Calculated properties

At the HSE06 level, AlGa2ScN4 (P3m1) (+3.6% equibiaxial strain in (0001)) shows a computed electronic band gap of 3.1 eV.
In the lab, unstrained GaSe (R3m) shows a band gap of 2.1 eV (Photoluminescence). At the HSE06@PBE level, γ-GaSe (R3m) (+3% biaxial strain in the (0001) plane) shows a computed electronic band gap of 0.7 eV.
According to PBEsol, Pd2CoFe9 (P4/mmm) has a net magnetic moment μ of 2.2 μ_B/atom.
According to LDA, hcp Sc has an electronic density of states near the Fermi level (within about 0.2 eV) of 1.851 states/eV per atom and a Fermi velocity averaged over the Fermi surface of 2.569 10⁵ m/s.
According to MACE-MPA-0 (machine-learned potential), Si6Ge5Sn (P3m1) has a G_VRH of 39.21 GPa, a VRH Young's modulus of 100.1 GPa, an elastic tensor component C11 of 130.7 GPa, an elastic tensor component C12 of 45.96 GPa, an elastic tensor component C13 of 41.92 GPa and an elastic tensor component C33 of 151.3 GPa.
According to HSE06, a nanosheet of InBi2SbTe6 has a computed lowest direct band-gap energy E_dir of 1.256 eV.
At the HSE06@PBE level, WZrLi2O6 (R3) (-1.5% equibiaxial strain in (0001)) shows a computed lowest direct band-gap energy E_dir of 5.125 eV.
At the LDA level, HfSi2O6 (C222) (+5.4% shear, axes [100] and [010]) (remark: doubtful) shows an orientationally averaged effective hole mass (harmonic average) of 2.198 m_e.
At the LDA level, NbTaC2 (R-3m) (on the lattice of NbVC2) shows a computed electronic band gap of 0.0 eV.
At the PBE level, Pb4Sb2O (I4/mmm) shows a ΔEf of -0.2 eV/atom.
At the PBE level, Ga3In3As5Sb (Pm) shows a bulk modulus B of 51 GPa.
At the PBE level, NbTi3O8 (C222) (+0.5% biaxial strain in the (001) plane) shows an a-axis length of 5.493 Å, a b lattice parameter of 9.773 Å, a lattice parameter c of 5.436 Å, a ρ of 4.148 g cm⁻³, a ⟨dNN⟩ of 1.970 Å and a d_min(O–first shell) of 1.949 Å.